First-principles data

[AM05] La2 Ni3 Sb4 Zn1 (space group P-4m2, #115) (remark: doubtful: the average over energy may be far from the value at the Fermi level itself, and can even change the other way): density of states within about 0.2 eV of the Fermi level = 0.403 states/eV per atom
[B3PW91] Cd2 Mg1 S1 Se2 (space group Imm2, #44): calculated band gap = 2.45 eV
[DFT-PBEsol] O6 Sc1 Ti2 V1 (space group R3, #146), ordered R3 structure with 100% unlike-atom pairs: magnetic moment = 0.20 μB per atom
[SCAN+rVV10] Ag3 Mn1 (space group Pm-3m, #221) (remark: not the ground state): magnetic moment = 1.11 μB per atom
[PBE+U] B4 Eu3 Rh1 (space group Immm, #71): calculated gap between filled and empty bands at the mesh's k-points, which can be wider than the band gap (0 if under 0.1 eV) = 0.00 eV
[MACE-MPA-0 (machine-learned potential)] ordered Sr0.5Ca0.5Se2 (space group C2/m, #12): lowest optical phonon at the zone centre (negative if imaginary) = 42.71 cm⁻¹
[DFT-PBEsol] In1 Sr6 Zn1 (space group Cmmm, #65): density of states within about 0.2 eV of the Fermi level = 0.850 states/eV per atom
[PET-OMat-S (machine-learned potential)] O8 Ti1 V2 W1 (space group Cm, #8) (remark: without LO-TO splitting): highest zone-center phonon = 874 cm⁻¹
[DFT-PBEsol] Al6 In1 P7 (space group R3m, #160), under uniaxial strain of +2% in the [11-20] direction: calculated band gap = 0.80 eV
[DFT-HSE06] Ir2 La1 Si1 Sn1 (space group I4mm, #107): density of states within about 0.2 eV of the Fermi level = 0.266 states/eV per atom
[DFT (LDA)] Cu5 Pt1 (space group P4/mmm, #123): formation energy = -0.03 eV per atom
[MACE-MPA-0 (machine-learned potential)] ScMn3Au12 (space group P4/mmm) (remark: not the ground state): shear modulus (Hill average) = 24.69 GPa, Young's modulus (Hill average) = 69.21 GPa, elastic constant C11 = 138.8 GPa, elastic constant C12 = 103.0 GPa, elastic constant C13 = 107.7 GPa, elastic constant C33 = 140.7 GPa
[DFT-HSE06] Ge4 Ru1 (space group P3121, #152): formation energy = -0.10 eV per atom
[DFT-HSE06] As4 Ca1 Cd1 Ge2 (space group P1, #1): calculated smallest direct gap = 0.728 eV, hole mass (harmonic mean over directions) = 0.229 m_e
[rVV10] C4H8N2O2Se (space group P-1), +1% biaxial strain in the (010) plane: calculated band gap = 2.16 eV
[DFT-r2SCAN] ordered Hf0.6Zr0.4O2 (space group R-3m, #166): volume = 10.8 Å³ per atom
[DFT-HSE06] Al4 Cu1 Ni1 Rh2 (space group Amm2, #38), at the lattice parameters of Co2NiCuAl4: density of states within about 0.2 eV of the Fermi level = 0.242 states/eV per atom
[HSE06+D3] Hf2 S4 Se2 Sn1 (space group P3m1, #156), at 0.5 gigapascals: calculated band gap = 1.29 eV
[HISS] Lu2 Si1 Zn3 (space group Fmmm, #69): calculated band gap = 0.00 eV
[PET-OMat-S (machine-learned potential)] YV4Cu3O12 (space group Im-3): bulk modulus = 204 GPa
[HSE06+D3] C10H6O6 (space group C2/c, #15), at 6 gigapascals: lattice constant a = 12.09 Å, density = 2.057 g/cm³, mean distance to the nearest neighbour = 1.169 Å, shortest distance from H to its first shell of neighbours = 1.019 Å, longest distance from H to its first shell of neighbours = 1.072 Å, change in volume = -19.55 %; vs expt.: C10H6O6 (C2/c): a = 13.226, b = 6.747, c = 10.358 Å (296 K, X-ray diffraction, on the paper's own axes)
[r2SCAN-L] Co1 Cu1 Ru6 (space group Pm-3, #200) (remark: doubtful): magnetic moment = 0.22 μB per atom
[vdW-DF] Al1 Cu1 Mg2 Te4 (space group I-42m, #121): elastic Debye temperature = 204.6 K
[DFT-r2SCAN] ordered Hf1.5Ti0.5CS (space group P-3m1, #164), -1.2% biaxial strain parallel to (0001) (remark: doubtful): energy relative to the unstrained cell = 5.080 meV/atom